* FeTa5 [#65]: MACE-MPA-0 (machine-learned potential) arithmetic mean of the Voigt and Reuss shear moduli 55.61 GPa, isotropic Young's modulus in the Voigt–Reuss–Hill (VRH) scheme 153.8 GPa, VRH Poisson's ratio 0.383, longitudinal wave velocity of the polycrystalline aggregate 4.323 km/s, polycrystalline shear wave velocity 1.883 km/s, θ_D from the mean sound velocity 246.4 K
* FeNiAl2 [P4/mmm]: HSE06 volume 12 Å³ per atom
* SnPb2Ba3S6 [#5]: PBEsol CBM effective mass 0.39 m0
* 1T-PdSe2: MACE-MPA-0 (machine-learned potential) volume 20 Å³ per atom [expt.: PdSe2 (Pbca): volume = 21.20 Å³/atom (diffraction)]